Ga-site Ge (site 3 of 4) in Al5 Cd1 Ga5 O16 (Cm) (on 1 of 5 sublattice sites) was studied in r²SCAN, where its substitution energy equals 2.86 eV.
Co1 Cu1 Mn2 Se4 (P4̄2m) was studied in GGA-PBEsol (remark: doubtful), where its density equals 5.384 g/cm³, its mean distance to the nearest neighbour equals 2.376 Å, its lattice constant a equals 5.518 Å, its lattice constant c equals 5.552 Å, its mean distance from Cu to its 4 nearest neighbours equals 2.376 Å and its mean distance from Mn to its 4 nearest neighbours equals 2.392 Å.
Within vdW-DF3-opt2, Sc4AgZn5 (P4/mmm) is found to have a density of states within about 0.4 eV of the Fermi level of 0.699 states/eV per atom.
Within WC, Cr3Si-type triniobium aluminide is found to have a density of states within about 0.4 eV of the Fermi level of 1.308 states/eV per atom.
A neutral O monovacancy (site 1 of 3) in Ba1 Br2 O6 (C2/c) (supercell of 36 atoms) was studied in r²SCAN, where its mean outward shift of the defect site's first shell of neighbours equals 0.027 Å and its largest shift of a host atom equals 0.373 Å.
ordered Zr₀.₂Ti₀.₈ (110) (I4/m) (13.9 Å thick film) was studied in HSEsol, where its work function equals 3.45 eV.
niobium oxide dibromide (C2) was studied in HSE06+D3, where its calculated band gap equals 1.89 eV.
A neutral Tl vacancy in Na2AgTlF6 (R3) (40-atom cell) was studied in evGW@r²SCAN, where its calculated widest gap near the Fermi level equals 5.344 eV and its calculated gap between filled and empty levels equals 5.344 eV.
Fe2 Ga10 Hf1 Ta1 (I4/mmm) was studied in GGA-PBEsol, where its formation energy equals -0.26 eV per atom.
Ba1 F12 Mn2 Sr1 (R3̄m) was studied in GGA-PBEsol, where its electron effective mass equals 4.60 electron masses.
Within GGA-PBEsol, As2 Ga2 In1 Sb1 (010) (Cm) (10.5 Å thick film) is found to have an electron affinity of 4.12 eV.
Within GGA-PBEsol, Cu8 In1 (I4/mmm) is found to have a calculated band gap of 0.00 eV.
In the lab, BiTaO4 (P-1) shows a band gap of 3.06 eV (powder, UV-vis diffuse reflectance). Within GW (G0W0@r²SCAN), BiTaO4 (Pnc2) is found to have a calculated widest gap near the Fermi level of 4.614 eV and a calculated gap between filled and empty levels of 4.614 eV.
A neutral Al monovacancy (site 1 of 3) in ordered Sc₀.₅Al₀.₅N (P4mm) (48-site supercell, all Δμ = 0 relative to the elemental phases) was studied in r²SCAN+D3(BJ)-ATM, where its formation energy equals 7.35 eV.
Within HSE, N4 W3 Zr3 (100) (C2) (11.8 Å thick film) (remark: doubtful: it includes the strain energy of another functional's geometry) is found to have a surface energy of 2.08 J/m².
Within GGA-PBEsol, In-site Ti in In2 P4 Sn1 Zn1 (I4̄2m) (on 1 of 8 sublattice sites) is found to have a calculated widest gap near the Fermi level of 0.521 eV and a calculated gap between filled and empty levels of 0.000 eV.
Ag1 Au1 Cl6 Fr2 (100) (I4/mmm) (3.6 Å thick film) was studied in GGA-PBEsol, where its electron affinity equals 4.89 eV.
The (100) surface of BaPd2GaSb (P4/nmm) (4.6 Å film) was studied in GGA-PBEsol, where its density of states within about 0.2 eV of the Fermi level equals 0.535 states/eV per atom.
ordered Cd₀.₅Hg₀.₅S (110) (I4̄2d) (4.1 Å thick film) was studied in r²SCAN, where its surface energy equals 0.29 J/m².
Co1 Mo1 Ru4 (112̄0) (P6̄m2) (4.0 Å thick film) was studied in PBEsol+DMFT, where its calculated band gap equals 0.00 eV.
Within PET-MAD-S 1.6 (machine-learned potential), Pt3 Ru1 (P4/mmm) is found to have a formation energy of 0.01 eV per atom.
Ag3 As2 Ca3 Sb1 (101̄0) (P6̄2m) (6.2 Å thick film) was studied in r²SCAN, where its surface energy equals 0.99 J/m².
Within HSE, neutral Al on the Cu site in Al1 Cu1 Ti1 (P6̄m2) (supercell of 36 atoms) is found to have a density of states within about 0.4 eV of the Fermi level of 0.479 states/eV per atom.
Within HSE06+D3(BJ), TiPt4Se8Te2 (P3m1) is found to have a largest spin moment on one atom of 0.095 μB.
Within GGA-PBEsol, Al-site Si in Al3 Ce1 Pd2 (P6/mmm) (dopant: Si, 16.7%) (remark: doubtful: the run may have ended in a false, metastable or unconverged electronic or spin state) is found to have a density of states within about 0.4 eV of the Fermi level of 1.876 states/eV per atom.
Within GGA-PBEsol, Al8 Fe6 Ir1 Pt1 (I4/mmm) is found to have a density of states within about 0.4 eV of the Fermi level of 0.839 states/eV per atom, a spin polarisation near the Fermi level of -47.10 %, a largest spin moment on one atom of 0.733 μB and an energy of mixing from Fe3PtAl4 and Fe3IrAl4 in the P4/mmm structure of -1.559 meV/atom.
An isolated sheet of manganese disulfide was studied in PBEsol+DMFT, where its largest lasting moment of a d shell in the paramagnet equals 3.163 μB and its largest instantaneous moment of a d shell equals 3.396 μB.
Ni3 Pd2 (101̄1) (R3̄m) (9.0 Å thick film) was studied in vdW-DF2 (remark: doubtful: it includes the strain energy of another functional's geometry), where its surface energy equals 1.13 J/m².
Neutral vanadium on the Cr site (next to 2 Cr and 6 V) in Cr5 V3 (Im3̄m) (Cr-rich limit, 32-atom supercell) was studied in GGA-PBEsol, where its formation energy equals 0.33 eV.
Within GGA-PBEsol, Mo1 N6 Ta2 W3 (P3m1) is found to have a density of states within about 0.4 eV of the Fermi level of 0.621 states/eV per atom.
Au1 Cu5 Pt6 (Immm) was studied in GAM, where its density of states within about 0.4 eV of the Fermi level equals 0.958 states/eV per atom.
Ni1 Y2 Zn1 (P4/mmm) was studied in SevenNet-0 (machine-learned potential) (remark: without LO-TO splitting), where its highest zone-center phonon equals 145 cm⁻¹.